Cd6S5Te (space group R3), pressure: 6 GPa; HSE06 hybrid DFT; calculated E_gap 2.1 eV
WSnS2Se2 (space group P-3m1); r2SCAN+rVV10; volume per atom 22 Å³ per atom
Cr2B (space group I4/mcm); WC; volume per atom 9 Å³ per atom; vs experiment: volume = 9.67 Å³/atom (diffraction)
Ca2PtZn2 (space group Immm); r2SCAN meta-GGA (remark: doubtful: it includes the strain energy of another functional's geometry); enthalpy of formation -0.6 eV per atom
LiSr2CuO4 (space group P4/mmm); HSE06 hybrid DFT; enthalpy of formation -2.0 eV per atom
Pd6MnNiS8 (space group P2/m); optB88-vdW; D(E) averaged from about 0.4 eV below to about 0.4 eV above EF 0.305 states/eV per atom; electron spin polarization in an energy window around EF -25.42 %; maximum local spin moment 3.839 Bohr magnetons
ordered Cs0.5Rb0.5F2 (space group I4_1/amd); DFT (PBEsol); Voigt–Reuss–Hill shear modulus 14.10 GPa; polycrystalline Young's modulus (Hill) 34.91 GPa; highest Γ-point phonon frequency of the simulation cell 379.6 1/cm; configurational energy (Cmmm ordering taken as zero) -37.04 meV per atom; Hill-averaged Poisson ratio 0.238; polycrystalline longitudinal sound velocity 3.080 km s⁻¹
MoMnGaC (space group P-3m1); PET-OMat-S (machine-learned potential); enthalpy of formation -0.2 eV per atom
Cu2CdGeTe4 (space group I-42m); HSE06 hybrid DFT; calculated E_gap 0.7 eV
Ti3TaCo4Al4 (space group Pmm2), +0.5% equibiaxial strain in (001); DFT (PBEsol); D(E) averaged from about 0.4 eV below to about 0.4 eV above EF 1.019 states/eV per atom; E(ε) − E(0) 0.459 meV per atom; average in-plane stress (tensile positive) 0.946 GPa
Ti2NbMoSe8 (space group Cm); rVV10; D(E) averaged from about 0.4 eV below to about 0.4 eV above EF 0.605 states/eV per atom; electron spin polarization in an energy window around EF 9.96 %; maximum local spin moment 0.419 Bohr magnetons
Mg2Cd3S3Se2 (space group Imm2), +1% axial strain in the [001] direction; r2SCAN meta-GGA; electron effective mass 0.19 m₀
Fe2P-type Pd2Si, -0.75% axial strain in the [11-20] direction; LAK; D(E) averaged from about 0.2 eV below to about 0.2 eV above EF 0.204 states/eV per atom
Ga2SiGeO6 (space group P31m), at 12 GPa; TPSS; calculated lowest direct band-gap energy E_dir 3.835 eV
Fe5Pt4Ni (space group Pmmm); DFT (PBEsol) (remark: without LO-TO splitting); ω_max(Γ) 259 1/cm
C9H7N5 (space group P-1); r2SCAN+D3(BJ); electron effective mass 2.64 m₀